Simulation summary

compound; symmetry; case; method; volume [Å3/atom]; measured
Ce₃Te; #221; -; PBE; 27; -
AsFe₂LiO₆; #31; -; r2SCAN+U; 10; -
Fe2Co4GaAs; P4/mmm; -; r2SCAN; 12; -
Cl₄NaTi; #63; -; r2SCAN+rVV10; 23; -
CoFeGaTi; #216; -; r2SCAN; 12; -
BiCl₆Cs₂Na; #225; -; r2SCAN; 32; volume 31.87 Å³/atom (298 K, diffraction)
Li5Cu3S4; P-43m; -; r2SCAN; 14; -
BrCl₄Rb₂Sb; #107; -; r2SCAN+rVV10; 32; -
AuBiNa₂; #194; -; r2SCAN; 27; -
B₂CaO₆V; #2; -; r2SCAN; 10; -
As₂O₃; #4; -; r2SCAN+D4; 16; As2O3 (P21/c): volume 15.41 Å³/atom (diffraction)
Cr₃HfMgN₅; #8; -; r2SCAN; 10; -
BBe₃C; #166; -; r2SCAN+rVV10; 7; -
EuGa₄Yb; #187; -; r2SCAN; 21; -
double perovskite Ba₂INaO₆; -; -; r2SCAN; 15; -
Ni2In-type H₂Sr; -; -; r2SCANh; 14; H2Sr (Pnma): volume 14.93 Å³/atom (293 K, diffraction)
F₆K₂Pd; #164; -; r2SCAN; 14; volume 14.68 Å³/atom (diffraction)
CuFeCr4S8; F-43m; -; PBE; 17; volume 17.36 Å³/atom (diffraction)
B₂Sc; #227; -; r2SCAN; 10; B2Sc (P6/mmm): volume 10.08 Å³/atom (diffraction)
RbBiHf2O6; Cm; -; HSEsol; 14; -
BCa₃Co; #129; -; r2SCAN; 26; -
AuGaHf; #187; -; r2SCAN; 18; -
Pd2Pb15; I4/m; -; r2SCAN; 29; -
CoCs₃CuO₄; #71; -; r2SCAN; 25; -
Li₂Mn₃O₅; #12; -; r2SCAN; 9; -
CClNNi; #71; -; r2SCAN; 18; -
Th2PaIr3Pd2; Cmcm; -; PBE; 21; -
Li₂Mn₂OS₂; #139; -; r2SCAN; 15; -
Rb2ThBr6; I4/m; -; r2SCAN+rVV10; 37; -
AlO₃Sc; #161; -; HSE06; 10; AlO3Sc (Pnma): volume 9.30 Å³/atom (293 K, diffraction)
CoSeTe; #31; -; r2SCAN; 20; -
ZrTa3N2; P4mm; no spin; r2SCAN; 14; -